Simulation summary

We ran PET-OMat-S (machine-learned potential) on Hf4Fe4Ir2Rh2AlIn3 in Fmm2 and found that its volume is 15.8 Å³ per atom.

When Pd2Ni in I4/mmm (spins antiparallel between neighbouring (110) planes) is calculated with r²SCAN, the volume is 13.6 Å³ per atom.

We ran GGA-PBEsol on Na3Ba3As2Bi in P-62m (at 1.5 GPa) and found that its volume is 30.0 Å³ per atom.

We ran GGA-PBEsol on GeSe2 in P3121 and found that its volume is 26.0 Å³ per atom.

We ran PET-MAD-S 1.6 (machine-learned potential) on SiO2 in P21 and found that its volume is 14.8 Å³ per atom. In experiments on SiO2 (P3121), the volume is 12.62 Å³/atom (diffraction).

We ran rev-vdW-DF2 on Ni5GeS2 in I4/mmm and found that its volume is 13.5 Å³ per atom.

When Pb3BeSSe3 in Cm is calculated with MACE-MPA-0 (machine-learned potential), the volume is 28.7 Å³ per atom.

We ran SG4 on Zr3TaGe2 in P-3m1 and found that its volume is 18.4 Å³ per atom.

We ran GGA-PBEsol on K2Mg2SbBi in P4mm and found that its volume is 32.1 Å³ per atom.

When GaAl2Bi3 in P3m1 is calculated with GGA-PBEsol, the volume is 31.9 Å³ per atom.

When Y4CuSeS2 in P2/m is calculated with GGA-PBEsol, the volume is 21.5 Å³ per atom.

When B1 CeN (-1% (111) biaxial strain) is calculated with r²SCAN, the volume is 15.8 Å³ per atom. Experimentally, unstrained CeN (Fm-3m) has a volume of 15.73 Å³/atom (diffraction).

When SnPt3S4Se4 in P3m1 (pressure: 1 GPa) is calculated with SCAN+rVV10, the volume is 20.5 Å³ per atom.

When HfTiSe3Te in Cm is calculated with r²SCAN+rVV10, the volume is 25.2 Å³ per atom.

When Ag6AsPO8 in R3 is calculated with HSE (remark: doubtful), the volume is 14.4 Å³ per atom.

When B4AlP3As2 in Imm2 is calculated with GFN1-xTB (tight binding), the volume is 14.0 Å³ per atom.

We ran r²SCAN+D3(BJ) on cinnabar-type HgSe (pressure: 1 GPa) and found that its volume is 25.5 Å³ per atom. In experiments on HgSe (F-43m) at ambient pressure, the volume is 27.98 Å³/atom (diffraction).

We ran r²SCAN on Rh3Ru5 in I-4m2 and found that its volume is 13.6 Å³ per atom.

When GaBiC in R-3m is calculated with rev-vdW-DF2, the volume is 18.2 Å³ per atom.

When W2MoS4Te2 in Cm ([010] axis strained uniaxially by +2%) is calculated with PET-MAD-S 1.6+D3(BJ) (machine-learned potential), the volume is 20.5 Å³ per atom.

We ran GGA-PBEsol on Mg5BeS3Se3 in P3m1 and found that its volume is 22.8 Å³ per atom.

When MnPd in P4/mmm is calculated with rVV10 (remark: not the ground state; doubtful: it relaxed to a cell whose proportions differ from the given one's by over 8%), the volume is 15.4 Å³ per atom. In experiments on it, the volume is 14.84 Å³/atom (diffraction).

We ran r²SCAN on SrN in C2/m and found that its volume is 21.5 Å³ per atom.

We ran MACE-MPA-0 (machine-learned potential) on LaLuAl2O6 in Imm2 and found that its volume is 10.7 Å³ per atom.

When Pd7Al3 in C2/m (-1.6% (010) biaxial strain) is calculated with HSE, the volume is 14.2 Å³ per atom.

We ran MACE-MPA-0 (machine-learned potential) on SrIrO3 in Imma and found that its volume is 12.7 Å³ per atom.

We ran r²SCAN on ScNiCr2O6 in R3 ([11-20] axis strained uniaxially by -3.6%) and found that its volume is 9.9 Å³ per atom.

When Ir7Al in I4/mmm is calculated with GGA-PBEsol, the volume is 14.0 Å³ per atom.

When CdHg3S2TeSe in Imm2 (Imm2 order with 50% unlike pairs) is calculated with GGA-PBEsol, the volume is 28.4 Å³ per atom.

We ran r²SCAN+rVV10 on H8Co3P2O12 in P21/c and found that its volume is 8.5 Å³ per atom.

When AlN in Fm-3m is calculated with SCAN+rVV10, the volume is 8.1 Å³ per atom. Experimentally, AlN (P63mc) has a volume of 10.43 Å³/atom (diffraction).

We ran SevenNet-l3i5 (machine-learned potential) on AgCu2SnSe4 in I-42m and found that its volume is 24.8 Å³ per atom.